Calculated properties

PBE+U run on LiNiI₃O₉ in P-1 finished: total magnetic moment per atom = 0.00 μ_B/atom
LDA run on ordered Sn₀.₂Si₀.₈C in R3m, (10-10)-plane biaxial strain: +2% (remark: doubtful) finished: energy relative to the unstrained structure = 13.21 meV/atom
GGA-PBEsol run on diamond-cubic Si, under an applied pressure of 8 GPa finished: volume = 18.7 Å³ per atom [experimental value: Si (Fd-3m) at ambient pressure: volume = 20.02 Å³/atom (300 K, diffraction)]
GGA-PBE run on Ag3Cu3Sn2 in Pm, -1% biaxial strain in the (001) plane finished: volume = 17.1 Å³ per atom
SCAN run on LiInPCl in P-6m2 finished: density of states N(E) averaged over approximately EF ± 0.2 eV = 0.751 states/eV per atom, average vF = 2.293 10⁵ m/s
rSCAN run on Bi₂FeAlSe₆ in R3 finished: maximum atom-resolved spin moment = 3.667 μ_B
r²SCAN run on Hf₂ZrSnO₈ in P1, +2.4% [001] uniaxial strain, lateral dimensions fixed finished: effective mass of electrons = 1.33 m₀
GGA-PBEsol run on YZn in R-3m finished: ρ = 5.313 g/cc, mean nearest-neighbour (NN) spacing = 2.990 Å, lattice constant a = 3.597 Å, lattice constant c = 12.91 Å, shortest interatomic distance involving Zn = 2.990 Å
PET-OMAD-S (machine-learned potential) run on HfTi3Si2Ge2 in Pm, -3.6% uniaxial strain along [100], other dimensions held finished: energy relative to the unstrained structure = 19.05 meV/atom, uniaxial stress (tension positive) = -11.30 GPa
LDA run on MgZn2S3 in P3m1, +3% biaxial strain in the (0001) plane finished: lowest zone-centre optic mode frequency (negative when imaginary) = 62.86 1/cm
GGA-PBE run on CrMoN2 in P63/mmc, +3.6% biaxial strain in the (0001) plane, other dimensions held finished: density of states N(E) averaged over approximately EF ± 0.2 eV = 0.725 states/eV per atom, energy relative to the unstrained structure = 54.19 meV/atom, mean in-plane stress σ∥ (positive = tensile) = 23.21 GPa
GGA-PBE run on K₂SnBr₆ in P4/mnc finished: computed E_gap = 1.57 eV
r²SCAN run on BaSe in P63/mmc, at 0.5 GPa, started as P63/mmc finished: polycrystalline shear modulus in the Voigt-Reuss-Hill approximation = 20.76 GPa, VRH Young's modulus = 52.99 GPa, enthalpy relative to the rock-salt phase = 72.51 meV/atom
r²SCAN+D4 run on ordered Mg₀.₅Cd₀.₅O in P3m1, using the MgZnO₂ cell parameters finished: computed E_gap = 1.38 eV
LDA (VWN) run on ZrNCl, nanosheet, +2.4% in-plane biaxial strain finished: computed direct band gap = 1.561 eV
GGA-PBEsol run on Mg6SeTe5 in Cmmm, +2.4% biaxial strain in the (001) plane, other dimensions held (remark: without LO-TO splitting) finished: highest phonon wavenumber at q = 0 (without LO–TO splitting) = 198 1/cm
PET-MAD-S 1.6 (machine-learned potential) run on YPd₃Ge in P4mm finished: incompressibility = 116 GPa
LDA+U run on CuCsClI in P4/mmm finished: volume = 36.4 Å³ per atom
PBE+D3(BJ) run on Cd₂SbCl in R3m finished: ρ = 4.839 g/cc, mean nearest-neighbour (NN) spacing = 2.764 Å, lattice constant a = 4.719 Å, ⟨dNN⟩ (Sb site, 4-fold coordination) = 2.734 Å
HSE run on ZrSnS₄, nanosheet finished: E_vac − E_CBM = 6.01 eV
MACE-MPA-0 (machine-learned potential) run on 3C-SiC in F-43m, uniaxial [110] strain of +2.4% finished: energy relative to the unstrained structure = 7.339 meV/atom, uniaxial stress (tension positive) = 9.238 GPa
PW91 run on SnGe₃Se₂S₂ in Pm, (001)-plane biaxial strain: +3% finished: effective mass of electrons = 0.29 m₀
MS2 run on MgGeAs2 in I-42d finished: hole effective mass mh* harmonically averaged over directions = 0.202 m₀
PET-MAD-S 1.6 (machine-learned potential) run on ordered Ga₀.₇₅Al₀.₂₅As in P3m1, under an applied pressure of 1 GPa finished: volume = 22.5 Å³ per atom